Calculated properties

B20 ruthenium monosilicide, biaxially strained by -2.25% in the (001) plane, cell otherwise fixed
functional: HSE06
remark: doubtful: the step to a band edge, which was taken from another method's bands, may not hold here
calculated band gap: 0.63 eV
experiment: unstrained RuSi (P213): band gap 0.31 eV (activated resistivity)

tetragonal YSc2InN4 [I4/mmm]
functional: PBE
mean electron mass: 0.33 electron masses

orthorhombic MgAg2SiS4 [Pmn2_1]
functional: PBE0
calculated smallest direct gap: 3.466 eV

orthorhombic TaTi2Si6 [C222]
functional: r2SCAN
volume: 14.1 Å³ per atom

Ba2OI2 [Cmmm]
functional: MACE-MPA-0+D3(BJ) (machine-learned potential)
volume: 34.5 Å³ per atom

tetragonal NaAuRe2O8 [I-4], 6 GPa
functional: PBEsol
lattice constant a: 5.171 Å
lattice constant c: 11.03 Å
density: 8.112 g/cm³
mean distance to the nearest neighbour: 1.849 Å
shortest distance from Na to its first shell of neighbours: 2.369 Å
longest distance from Na to its first shell of neighbours: 2.465 Å

3R-molybdenum(IV) selenide, (0001) biaxial strain, ε = +1%
functional: PBE+D3(BJ)
lowest optical phonon at the zone centre (negative if imaginary): 167.3 cm⁻¹
mean electronic relative permittivity: 14.88
long-wavelength refractive index (mean over directions): 3.858
experiment: unstrained MoSe2 (2H, P63/mmc): electronic permittivity 17.1 (in the basal plane, infrared reflectivity); unstrained MoSe2 (P63/mmc): refractive index 4.22

orthorhombic CsHgFeF6 [Imma]
functional: PBE+U
energy of formation: -2.49 eV per atom

rhombohedral Mg4GaSb [R-3m]
functional: PET-OMAD-S (machine-learned potential)
volume: 23.9 Å³ per atom

tetragonal ordered Hf0.5Zr0.5C [P4/mmm], -1.2% uniaxial deformation along [001]
functional: PET-MAD-S 1.6 (machine-learned potential)
lowest optical phonon at the zone centre (negative if imaginary): 166.9 cm⁻¹

Zr3As [P63/mmc]
functional: r2SCAN
density of states within about 0.2 eV of the Fermi level: 1.024 states/eV per atom

tetragonal Ga4NP3 [P-4m2], +4.5% shear deformation between [100] and [001]
functional: revPBE+D3(BJ)
mean electron mass: 0.10 electron masses

L12 AuCu3 [Pm-3m], 12 GPa
functional: PBE
volume: 12.6 Å³ per atom
experiment: AuCu3 (Pm-3m) at ambient pressure: volume 13.08 Å³/atom (diffraction)

SrH4O3 [Pmc21], -0.8% biaxial strain in the (100) plane
functional: optB88-vdW
volume: 9.1 Å³ per atom

cubic strontium titanium oxide [Pm-3m], 5 GPa
functional: GW (G0W0@PBE)
calculated band gap: 3.38 eV
experiment: SrTiO3 (Pm-3m) at ambient pressure: band gap 3.2 eV (298 K)

Al3InP4 [P-43m], +1% biaxial strain in the (001) plane, other dimensions held
functional: GFN1-xTB (tight binding)
energy relative to the unstrained cell: 2.130 meV/atom
mean in-plane stress, positive in tension: 1.466 GPa

monoclinic TaWMo2Se8 [Cm], +0.75% uniaxial deformation along [001]
functional: PBE+D3(BJ)
calculated band gap: 0.00 eV

monoclinic SnZnSi2O6 [C2/c]
functional: PBEsol
calculated smallest direct gap: 3.263 eV

tetragonal Ag2CuAl [I-4m2]
functional: AM05
energy of formation: -0.08 eV per atom

Mg2SnZnO4 [I4mm], at 6 GPa
functional: HSE06
calculated smallest direct gap: 3.621 eV

monoclinic AuScCl4 [C2/m]
functional: PET-MAD-S 1.6 (machine-learned potential)
remark: doubtful: it includes the strain energy of another functional's geometry
energy of formation: -1.59 eV per atom

monoclinic ordered In0.5GaAl0.5O3 [Cm], (100) biaxial strain, ε = +0.5%
functional: PBE0@PBE
calculated band gap: 4.49 eV

InGaSe2 [P3m1], +3% uniaxial strain along [11-20]
functional: HSE06@PBE
calculated band gap: 0.71 eV

monoclinic RuCoNi2Si8 [P2/m], biaxially strained by -3% in the (001) plane, cell otherwise fixed
functional: r2SCAN
density of states within about 0.4 eV of the Fermi level: 0.210 states/eV per atom
energy relative to the unstrained cell: 34.73 meV/atom
mean in-plane stress, positive in tension: -14.95 GPa